According to DFT (r2SCAN), NiCo2Hf (#123) has a μ_0M_s of 0.42 T and a spin polarization at the Fermi level of -89 %. According to r²SCAN+rVV10, C28H22CuF12N8OP2 (#5) has a μ_0M_s of 0.016 T. According to DFT (r2SCAN), YCe3La4N8 (#166) has a μ_0M_s of 0.068 T and a spin polarization at the Fermi level of 62 %. At the r²SCAN+rVV10 level, C18H20CuN6O8 (#2) shows a μ_0M_s of 0.025 T. According to r²SCAN+U, NbV2O7 (Pa-3) has a μ_0M_s of 0.070 T and a spin polarization at the Fermi level of 99 %. According to DFT (r2SCAN), Ta2Mn3S8 (#55) has a μ_0M_s of 0.40 T and a spin polarization at the Fermi level of -100 %. According to DFT (r2SCAN), Zn2Rb3F8 (#166) has a μ_0M_s of 0.050 T and a spin polarization at the Fermi level of -100 %. At the DFT (r2SCAN) level, Cr2GeVSe6 (R3) shows a μ_0M_s of 0.43 T and a spin polarization at the Fermi level of 44 %. According to r²SCAN+U, MnNiLa2O6 (#14) has a μ_0M_s of 0.50 T. Experimentally, it has a saturation moment per atom of 0.45 μB (cation-ordered double perovskite, powder, 5 K, magnetometry). According to DFT (r2SCAN), Sn4CoMn (#87) has a μ_0M_s of 0.097 T and a spin polarization at the Fermi level of 74 %. At the r²SCAN+rVV10 level, PuAc2Rb3Se6 (#12) shows a μ_0M_s of 0.14 T. According to r²SCAN+U, CaTi3O13P3 (#11) has a μ_0M_s of 0.047 T.